Computed values

At the r²SCAN+D3(BJ) level, C12H8N2Te4 (P-1) shows an a of 3.460 angstrom, a unit-cell parameter b of 9.155 angstrom, a c-axis lattice parameter of 10.80 angstrom, a crystallographic density D_x of 3.425 g/cm^3, an avg. NN distance r_NN of 1.346 angstrom and a minimum first-shell distance around Te of 1.710 angstrom. According to MACE-MPA-0 (machine-learned potential), cubic In7Te (Fm-3m, no. 225) (+0.75% uniaxial strain along [110]) has a cell volume per atom of 28.4 Å3/atom. According to DFT (PBEsol), tetragonal Mn7CuO8 (P4/mmm, no. 123) (remark: not the ground state) has a net spin moment of 1.98 μB per atom. According to PBEsol+DMFT, Heusler Co2MnGa has a highest long-lived on-site d-electron moment in the paramagnetic (PM) phase of 3.294 μ_B and a largest instantaneous d-shell magnetic moment of 3.506 μ_B. According to PET-OMAD-S (machine-learned potential), tetragonal MgCdZn2S4 (I-42m, no. 121) (+1.5% biaxial strain in the (001) plane) has a strain energy of 1.954 meV/atom and an average of the two in-plane principal stresses (tension taken as positive) of 0.975 GPa. At the PET-OMat-S (machine-learned potential) level, CuGe2As3 (Imm2) (remark: without LO-TO splitting) shows a highest optical phonon frequency at Γ of 258 cm⁻¹. At the DFT (PBEsol) level, monoclinic Sr2CoN2O8 (C2/m, no. 12) (at 2 GPa) (remark: doubtful) shows a cell volume per atom of 12.3 Å3/atom. At the GAM level, MnBiO (R-3m) (remark: doubtful: it includes the strain energy of another functional's geometry) shows a formation energy of -0.76 eV per atom. At the HSE06 hybrid DFT level, trigonal Hf4NbS8Te2 (P3m1, no. 156) shows a mean density of states in a window of roughly ±0.4 eV centred on E_F of 0.246 states/eV per atom. At the r2SCAN meta-GGA level, trigonal LaFeN2 (P3121, no. 152) shows a net spin moment of 0.71 μB per atom. At the DFT-LDA level, Fe5In (P-3m1) shows a cell volume per atom of 12.0 Å3/atom. At the r2SCAN meta-GGA level, monoclinic SnReS4 (C2/m, no. 12) (remark: doubtful: it includes the strain energy of another functional's geometry) shows a formation energy of -0.39 eV per atom. At the DFT-LDA level, trigonal B2S3 (P3121, no. 152) shows a directional harmonic mean hole mass ⟨1/m_h*⟩⁻¹ of 1.739 m_e, a polycrystalline shear modulus in the Voigt-Reuss-Hill approximation of 26.61 GPa, a VRH Young's modulus of 64.30 GPa, an elastic stiffness coefficient c11 of 80.39 GPa and an elastic stiffness coefficient c12 of 25.36 GPa. Measurements on unstrained Cu2ZnSnS4 (I-4) find a refractive index of 2.694 (at 1549.8 nm, 300 K, spectroscopic ellipsometry). According to r2SCAN meta-GGA, Cu2ZnSnS4 (Ama2) (+1.6% uniaxial strain along [100]) has a reflectance (589 nm) of 22.37 %, a n at 589 nm of 2.641, an extinction coefficient k at 589 nm of 0.592, a n at 193 nm of 2.485 and an extinction coefficient k at 193 nm of 1.734. As measured, LaCrO3 (Pnma) has a formation enthalpy of -1536 kJ/mol (298.15 K, from solid-state cell emf measured at 875-1175 K). At the r²SCAN+rVV10 level, rhombohedral LaCrO3 (R-3c, no. 167) (remark: doubtful: it includes the strain energy of another functional's geometry) shows a formation energy of -3.28 eV per atom. At the DFT-LDA level, ZrTa2Fe3 (P4/mmm) (spins ferromagnetic) shows a net spin moment of 0.30 μB per atom. At the r²SCAN+D3(BJ)-ATM level, C20H14N2S6 (P21/c) (at 1.5 GPa) shows a computed band gap of 0.83 eV. According to HSE06+D3(BJ), triclinic C8H6F3NO (P-1, no. 2) (at 1.5 GPa) has a computed band gap of 4.44 eV. According to PET-OMat-S (machine-learned potential), orthorhombic Cr3Co13 (Amm2, no. 38) has a bulk modulus of 142 GPa. According to GAM, orthorhombic Ga4In4P5As3 (Pmm2, no. 25) has a directional harmonic mean hole mass ⟨1/m_h*⟩⁻¹ of 0.116 m_e. According to DFT (PBEsol), ScHf2Fe9 (R-3m) (+1.5% biaxial strain in the (0001) plane) has an a of 4.864 angstrom, a c-axis lattice parameter of 23.09 angstrom, a crystallographic density D_x of 9.524 g/cm^3, an avg. NN distance r_NN of 2.484 angstrom, a minimum first-shell distance around Hf of 2.773 angstrom and a longest Hf–neighbour distance in the first coordination sphere of 3.269 angstrom. At the r2SCAN meta-GGA level, orthorhombic CdHgSSe (Ima2, no. 46) (+2% biaxial strain in the (001) plane) shows a cell volume per atom of 27.7 Å3/atom. According to MACE-MPA-0 (machine-learned potential), a two-dimensional structure of AlSe (+2% biaxial strain in its plane) has a strain energy of 5.815 meV/atom and an average in-plane stress (tensile positive) of 1.461 N/m. According to AM05, cubic Zr4Pt7Ge6 (Im-3m, no. 229) (at 10 GPa) has a mean density of states in a window of roughly ±0.4 eV centred on E_F of 0.716 states/eV per atom. According to evGW@r²SCAN, orthorhombic CsCaI3 (Cmcm, no. 63) has a computed lowest direct band-gap energy E_dir of 6.901 eV. In experiments on ZrO2 (P21/c), the volume is 11.73 Å³/atom (298 K, diffraction). At the r²SCAN+rVV10 level, anatase-type ZrO2 shows a cell volume per atom of 14.3 Å3/atom. At the DFT (PBEsol) level, tetragonal Zr8V (I4/mmm, no. 139) (remark: not the ground state; doubtful) shows a bulk modulus of 95 GPa. At the r2SCAN meta-GGA level, trigonal AuAgCo6In4 (P3m1, no. 156) shows a mean density of states in a window of roughly ±0.4 eV centred on E_F of 0.574 states/eV per atom, a spin polarization near E_F of -53.31 % and a maximum spin magnetic moment on a single atom of 2.211 μ_B. According to DFT-LDA, rhombohedral Hf2PtNiSi2 (R3m, no. 160) has a m_e* of 1.24 m_e. At the optB88-vdW level, monoclinic HfNbSiGe (P21/m, no. 11) shows a formation energy of -0.49 eV per atom. At the DFT (PBEsol) level, orthorhombic Mn2Ni3Au3 (Pmmm, no. 47) shows a net spin moment of 1.15 μB per atom. According to r2SCAN meta-GGA, monoclinic Ag7Pt (C2/m, no. 12) has a mean distance between the platinum site and the 12 closest atoms of 2.862 angstrom.